{"compound": "Sc3Se4", "space_group": "#65", "method": "r²SCAN", "volume per atom [Å3/atom]": 23}
{"compound": "InSr3Zn", "space_group": "#11", "system": "(1 0 -3) facet", "method": "r²SCAN", "surface formation energy [J m-2]": 0.5}
{"compound": "CsTe5Tl", "space_group": "#63", "method": "HSE", "calculated smallest direct band-gap energy E_g,dir [eV]": 0.70}
{"compound": "La3BiO6", "space_group": "R-3", "method": "r2SCAN, harmonic", "minimum optical phonon frequency at q = 0 (r2SCAN, imaginary given as negative) [1/cm]": 19, "maximum Γ-point phonon frequency ω_max (r²SCAN, no non-analytic term correction) [1/cm]": 513, "lowest r2SCAN vibrational frequency among modes that double the unit cell (negative for an imaginary mode) [1/cm]": -35, "r2SCAN imaginary soft-mode frequency (most negative value, 0 if none) [1/cm]": -35, "max. phonon freq. (r2SCAN) [1/cm]": 545}
{"compound": "BaHfO9Si3", "space_group": "#188", "method": "r²SCAN", "phononic thermal conductivity κ_ph parallel to the crystallographic a axis at 300 K from the BTE at the r2SCAN level [W/(m K)]": 2.36, "lattice contribution to the thermal conductivity along b at 300 K (Boltzmann transport, r2SCAN meta-GGA) [W/(m K)]": 2.36, "r2SCAN BTE lattice thermal conductivity along c at 300 K [W/(m K)]": 3.71, "κ-weighted median phonon MFP (r2SCAN, BTE, 300 K) [nm]": 41.6, "r2SCAN-BTE orientationally averaged lattice thermal conductivity at 300 K in the isotopically pure limit [W/(m K)]": 2.85, "Γ_4ph/Γ_total of heat-carrying phonons at 300 K (r2SCAN, BTE) [%]": 6.3}
{"compound": "cubic perovskite SrCrO3", "space_group": "Pm-3m", "method": "r2SCAN, quasi-harmonic to first order", "average linear CTE at 300 K (r2SCAN) [10⁻⁶/K]": 11.32, "mean α_L (r²SCAN, 300–1000 K) [10⁻⁶/K]": 13.2, "r2SCAN-calculated mean Grüneisen constant at 300 K": 2.04, "r2SCAN thermal pressure coefficient at 300 K [MPa/K]": 6.25}
{"compound": "Nb4RuTa4", "space_group": "#139", "system": "(1 1 0) facet", "method": "r2SCAN+rVV10", "surface formation energy [J m-2]": 2.8}
{"compound": "Li2CaSiO4 (lithium calcium orthosilicate)", "space_group": "#121", "method": "r2SCAN+rVV10", "total magnetic moment per atom [μB/atom]": 0.0}
{"compound": "B2 AlSc", "space_group": "#221", "method": "r2SCAN+rVV10", "intermediate-to-maximum principal plasma frequency ratio": 1, "fraction of incident solar radiation absorbed by a flat surface [%]": 44, "daylight transmittance at a film thickness of 10 nm [%]": 17, "−ε′/ε″ (633 nm)": 0.02, "R at 633 nm [%]": 61, "polarization-dependent reflectance difference (633 nm) [points]": 0}
{"compound": "huntite-type yttrium gallium borate", "lab value": "highest zone-centre phonon = 1330 cm⁻¹ (powder, IR absorption in KBr)", "method": "r2SCANh", "remark": "without LO-TO splitting", "highest-frequency Γ mode without LO–TO splitting [1/cm]": 1342}
{"compound": "CaGaLi4", "space_group": "#74", "method": "r²SCAN", "remark": "relaxed again into space group Imma", "phonon-limited resistivity at 300 K along the most conductive direction (r2SCAN) [uOhm cm]": 26.77}
{"compound": "Ca5Al2Sb6", "space_group": "Pbam", "method": "r²SCAN", "formation enthalpy [eV per atom]": -0.9}
{"compound": "CuNbN2", "space_group": "R-3m", "lab value": "optical gap = 1.3 eV (optical absorption onset)", "method": "r2SCANh", "calculated smallest direct band-gap energy E_g,dir [eV]": 1.34, "calculated band gap with SOC [eV]": 1.03, "crystallographic density D_x [g/cc]": 6.21, "energy above the lowest-energy combination of other phases [meV per atom]": 128}
{"compound": "BHfRu3", "space_group": "#221", "method": "r²SCAN", "shear modulus G [GPa]": 157, "Young modulus [GPa]": 392}
{"compound": "Au3Zr", "space_group": "#59", "method": "r²SCAN", "volume per atom [Å3/atom]": 18}
{"compound": "B8Ta3Ti", "space_group": "#191", "method": "r²SCAN", "remark": "with spin-orbit coupling", "energy above the lowest-energy combination of other phases [meV per atom]": 42}
{"compound": "γ-GeTe", "space_group": "Pnma", "system": "temperature: 300, mass of: Ge, mass: 118.7", "method": "Boltzmann equation in r2SCAN+rVV10, with Ge's mass set to 118.7", "relative coherence contribution to the lattice thermal conductivity at 300 K (BTE, r2SCAN, one element's mass changed) [%]": 2.00, "four-phonon contribution to the total scattering rate of heat-carrying phonons at 300 K with one element's mass modified (BTE, r2SCAN) [%]": 18.0, "Λ_50 at 300 K (phonon BTE, r2SCAN, mass of one element changed) [nm]": 21.1, "κ_ph,a (300 K, r2SCAN BTE, modified mass for one atomic species) [W/(m K)]": 0.79, "b-direction κ_ph at 300 K from the Peierls–Boltzmann equation at the r²SCAN level, with one element assigned a different atomic mass [W/(m K)]": 5.16, "c-axis lattice thermal conductivity at 300 K from the Boltzmann transport equation in r2SCAN with the atomic mass of one element altered [W/(m K)]": 2.16}
{"compound": "La3SnTe2", "space_group": "C2/c", "method": "r²SCAN", "total magnetic moment per atom [μB/atom]": 0.0}
{"compound": "AlB2Co2", "space_group": "#65", "system": "(1 1 1) facet", "method": "r²SCAN", "surface formation energy [J m-2]": 1.6}
{"compound": "B12CaNd", "space_group": "#225", "system": "(1 0 0) facet", "method": "r²SCAN", "work function φ [eV]": 4.0}
{"compound": "In4SbTe3", "space_group": "#221", "method": "r2SCAN+rVV10", "total magnetic moment per atom [μB/atom]": 0.0}
{"compound": "AsHgO3", "space_group": "#162", "method": "G0W0 from r2SCAN", "minimum vertical gap from one-shot GW before the excitonic correction [eV]": 3.61}
{"compound": "Mg2P3SbSi2", "space_group": "#5", "system": "(2 0 1) facet", "method": "r²SCAN", "surface formation energy [J m-2]": 0.8}
{"compound": "LaY5Cu4", "space_group": "P4/mmm", "method": "r²SCAN", "calculated electronic band gap [eV]": 0.0}